First-principles data

r2SCAN0 run on CsCl-type CdTm finished: volume = 24.7 Å³/atom; vs observed: volume 24.21 Å³/atom (diffraction)
r2SCAN+rVV10 run on tetragonal TlInSe2 [I4/mcm] finished: volume = 27.9 Å³/atom; vs observed: volume 27.77 Å³/atom (diffraction)
PBE run on Ba2EuSbO6 [Fm-3m] finished: volume = 15.8 Å³/atom; vs observed: volume 15.29 Å³/atom (diffraction)
vdW-DF-cx run on Sn₂Ir [Fm-3m] finished: volume = 21.4 Å³/atom; vs observed: volume 21.22 Å³/atom (diffraction)